Simulation summary

MgHgS2 (Pmc21) was studied in DFT-PBEsol, where its volume equals 23.8 Å³/atom. Within DD-RSH-CAM, rhombohedral Li₇TaO₆ (R3, rhombohedral) ((112̄0)-plane biaxial strain: -0.75%) is found to have a calculated band gap of 8.06 eV. Within vdW-DF-cx, monoclinic MgGa₂Se₂Te₂ (C2, monoclinic) is found to have a mean electron effective mass of 0.17 m_e. Sn3CdSSe3 (R3m) was studied in HISS, where its volume equals 26.6 Å³/atom. tetragonal VCo₃Al₂ (P4/mmm, tetragonal) (with the lattice vectors of ZrCo₃Al₂) was studied in DFT-PBEsol, where its lowest optical phonon at the zone centre (negative if imaginary) equals 125.7 cm⁻¹. Within EAM (force field), Mo3W3Pt2 (R32) is found to have an elastic constant C44 of 136.7 GPa, a Poisson's ratio (Hill average) of 0.327, a longitudinal speed of sound in a polycrystal of 5.413 km/s, a transverse speed of sound in a polycrystal of 2.744 km/s and an elastic Debye temperature of 360.8 K. AgAl5 (Pmmm) was studied in hybrid DFT (HSE06) (remark: doubtful: it includes the strain energy of another functional's geometry), where its formation energy equals 0.01 eV/atom. tetragonal AgZn₂InO₄ (I4̄2m, tetragonal) was studied in DFT (LDA) (remark: without LO-TO splitting), where its highest zone-center phonon frequency equals 575 cm-1. rhombohedral RbKPtH₂ (R3m, rhombohedral) was studied in DFT-PBEsol (remark: without LO-TO splitting), where its highest zone-center phonon frequency equals 2040 cm-1. antiperovskite Co₃InN (with the lattice vectors of Co₃PdN) was studied in BEEF-vdW, where its lowest optical phonon at the zone centre (negative if imaginary) equals 160.6 cm⁻¹. Within optB88-vdW, xenotime-type LuPO₄ (at 6 GPa) is found to have a volume of 11.2 Å³/atom. Measurements on LuPO4 (I41/amd) at ambient pressure find a volume of 11.45 Å³/atom (diffraction). rhombohedral In₂PAs (R3m, rhombohedral) (under biaxial strain of +3% in the (0001) plane, other dimensions fixed) was studied in DFT-PBEsol (remark: without LO-TO splitting), where its highest zone-center phonon frequency equals 301 cm-1. Within DFT (LDA), rhombohedral InAl₃As₂Sb₂ (R3m, rhombohedral) ((0001)-plane biaxial strain: -3%) is found to have a calculated smallest direct gap of 0.495 eV. trigonal ZrMo₂SiC₄ (P3m1, trigonal) ((101̄0)-plane biaxial strain: +1%) was studied in DFT-PBEsol (remark: without LO-TO splitting), where its highest zone-center phonon frequency equals 738 cm-1. Cs5F4Cl (C2/m) was studied in r²SCAN+D3(BJ)-ATM, where its volume equals 29.5 Å³/atom. Within DFT (r2SCAN), orthorhombic RhCu₅ (Cmmm, orthorhombic) (shear strain of +5.4% between the [100] and [001] directions) is found to have a density of states within about 0.2 eV of the Fermi level of 0.436 states/eV per atom, an energy relative to the unstrained cell of 9.538 meV/atom and a shear stress of 4.578 GPa. Within DFT (r2SCAN), chalcopyrite AgInSe2 (I-42d) is found to have a formation energy of -0.54 eV/atom. Experimentally, it has a formation enthalpy of -241.8 kJ/mol. tetragonal SbAsO₄ (I4₁/a, tetragonal) was studied in DFT (LDA), where its volume equals 11.9 Å³/atom. When SbAsO4 (P21/m) is measured, the volume is 14.65 Å³/atom (diffraction). rhombohedral Tl₆MoO₁₂ (R3̄, rhombohedral) was studied in DFT (r2SCAN), where its mean electron effective mass equals 0.18 m_e. HfZrS3Te (P3m1) was studied in r²SCAN+D3(BJ), where its lowest optical phonon at the zone centre (negative if imaginary) equals 24.94 cm⁻¹. Within DFT (r2SCAN), orthorhombic Al₄AsSb₃ (Pmm2, orthorhombic) is found to have a mean electron effective mass of 0.22 m_e. tetragonal Rb₂CdGeSe₄ (I4̄2m, tetragonal) was studied in PET-OMat-S (machine-learned potential), where its elastic constant C44 equals 5.27 GPa, its Poisson's ratio (Hill average) equals 0.298, its longitudinal speed of sound in a polycrystal equals 2.534 km/s, its transverse speed of sound in a polycrystal equals 1.360 km/s and its elastic Debye temperature equals 143.2 K. tetragonal TiWCu (P4/nmm, tetragonal) was studied in DFT-PBEsol (remark: without LO-TO splitting), where its highest zone-center phonon frequency equals 286 cm-1. rhombohedral NaKH₂ (R3m, rhombohedral) was studied in AFQMC, where its cohesive energy equals 1.873 eV/atom.